First-principles data

PET-OMAD-S (machine-learned potential) run on carborundum (#38), (001) plane strained biaxially by +3% finished: volume per atom = 11 Å³/atom; vs experiment: unstrained SiC (R3m): volume = 10.33 Å³/atom (diffraction)
DFT (PBE) run on PbHg3Se2Te2 (R3m) finished: volume per atom = 28 Å³/atom
PBE+D3(BJ) run on In2GaP3 (#156) finished: volume per atom = 24 Å³/atom
revPBE run on lithium bismuthate (#167) finished: volume per atom = 13 Å³/atom
DFT-LDA run on lead silicofluoride (#148), (10-10) plane strained biaxially by -0.5% finished: volume per atom = 12 Å³/atom
r2SCAN+rVV10 run on Pb4SSe3 (#123) finished: volume per atom = 28 Å³/atom
PBE+U run on Pb3Mn2Ge4O14 (#150) finished: volume per atom = 14 Å³/atom
GFN1-xTB (tight binding) run on Ge2Sn (#156) finished: volume per atom = 27 Å³/atom
PET-OMat-S (machine-learned potential) run on B1 hafnium(III) nitride, (111) plane strained biaxially by +3.6% finished: volume per atom = 12 Å³/atom; vs experiment: unstrained HfN (Fm-3m): volume = 11.53 Å³/atom (diffraction)
CHGNet 0.3.0 (machine-learned potential) run on La2FeAlO6 (P4/mmm) finished: volume per atom = 12 Å³/atom
DFT (PBE) run on RuPb2TaO6 (#225) finished: volume per atom = 13 Å³/atom
GFN1-xTB (tight binding) run on Al5P4As (Imm2), -1% uniaxial strain along [100] finished: volume per atom = 21 Å³/atom
DFT (PBEsol) run on K4P3 (#63) finished: volume per atom = 29 Å³/atom; vs experiment: volume = 29.86 Å³/atom (diffraction)
DFT-LDA run on SiGe (#194) finished: volume per atom = 17 Å³/atom
r2SCAN+rVV10 run on carbon (#166) finished: volume per atom = 9 Å³/atom; vs experiment: C (Fd-3m): volume = 5.67 Å³/atom (diffraction)
MACE-MPA-0 (machine-learned potential) run on Al2AsSb (P3m1) finished: volume per atom = 26 Å³/atom
GFN1-xTB (tight binding) run on WMoS3Se (#156), uniaxial [1-100] strain of -3% finished: volume per atom = 17 Å³/atom
DFT (r2SCAN) run on Ga5As4Sb (R3m), +2.4% uniaxial strain along [0001] finished: volume per atom = 24 Å³/atom
WC run on zinc-blende GaAs (F-43m) finished: volume per atom = 23 Å³/atom; vs experiment: volume = 22.59 Å³/atom (diffraction)
PET-OMat-S+D3(BJ) (machine-learned potential) run on In2PAs (#160) finished: volume per atom = 27 Å³/atom
GFN1-xTB (tight binding) run on CSi3 (P-4m2) finished: volume per atom = 16 Å³/atom
DFT-LDA run on Hg2OI (C2/c) finished: volume per atom = 24 Å³/atom; vs experiment: volume = 25.21 Å³/atom (diffraction)
MACE-MPA-0 (machine-learned potential) run on HfTi2N3 (#139) finished: volume per atom = 10 Å³/atom
DFT (PBEsol) run on potassium tetrafluoroargentate(II) (#65) (remark: doubtful: it relaxed to a cell whose proportions differ from the given one's by over 8%) finished: volume per atom = 18 Å³/atom; vs experiment: K2AgF4 (Cmce): volume = 17.95 Å³/atom (200 K, diffraction)